First-principles data

monoclinic Zn4SiGe3As8 (No. 5) / GGA-PBEsol / V/N: 22.3 Å3/atom
tetragonal NiCuDyGe2 (No. 119), [100] axis strained uniaxially by -4.5% / MACE-MPA-0 (machine-learned potential) / V/N: 16.3 Å3/atom
monoclinic Sn2CdNa6 (No. 12), -3% isotropic strain within the (100) plane / GGA-PBEsol / V/N: 27.3 Å3/atom
tetragonal CHN / r2SCAN+D3(BJ) / V/N: 12.8 Å3/atom
triclinic Y2SrBaO5 (No. 2), -1.5% isotropic strain within the (001) plane / PET-OMat-S (machine-learned potential) / V/N: 16.8 Å3/atom
trigonal Zr2HfSiC4 (No. 156), at 10 GPa / HSE / V/N: 13.9 Å3/atom
BaGa4O7 (Pmn21) / GGA-PBEsol / V/N: 14.2 Å3/atom
orthorhombic V2MgO4 (No. 63) / GGA-PBEsol (remark: not the ground state) / V/N: 9.3 Å3/atom [measured: V2MgO4 (Fd-3m): volume 10.66 Å³/atom (diffraction)]
IrAlO4 (I41md), +2% uniaxial strain along [110] / MACE-MPA-0 (machine-learned potential) / V/N: 10.1 Å3/atom
YNi4GaAl2 (R-3m) / LDA / V/N: 13.6 Å3/atom
Ge3Si8C (P3m1) / MACE-MPA-0 (machine-learned potential) / V/N: 19.4 Å3/atom
tetragonal Zn4PbSe2Te3 (No. 119) / GGA-PBEsol / V/N: 28.4 Å3/atom
monoclinic Hf3WS4Se4 (No. 8), ordering with Cm symmetry, 50% of pairs unlike / r²SCAN / V/N: 23.1 Å3/atom
hexagonal NiCo3 (No. 194), at 8 GPa / MEAM (force field) / V/N: 10.6 Å3/atom
BaCuAg2In (I4mm) / r²SCAN / V/N: 24.4 Å3/atom
YSiO (R-3m) / r²SCAN / V/N: 17.2 Å3/atom
rhombohedral ScLa2Te (No. 166) / HSE / V/N: 34.2 Å3/atom
In3AlAs4 (Cm) / GGA-PBEsol / V/N: 26.8 Å3/atom
monoclinic CoZr2Sb (No. 11) / r²SCAN / V/N: 19.8 Å3/atom
WTi2S2Se4 (P3m1), -3% biaxial strain in the (0001) plane / rev-vdW-DF2 / V/N: 20.1 Å3/atom
rhombohedral OsPbF6 (No. 148) / GGA-PBEsol / V/N: 13.3 Å3/atom
CdPbAs2 (Amm2) / PET-OMAD-S (machine-learned potential) / V/N: 29.6 Å3/atom
Ga6NAs5 (P3m1) / GFN1-xTB (tight binding) / V/N: 22.1 Å3/atom
orthorhombic Si7GeSn6 (No. 44), at 8 GPa / GFN1-xTB (tight binding) / V/N: 24.1 Å3/atom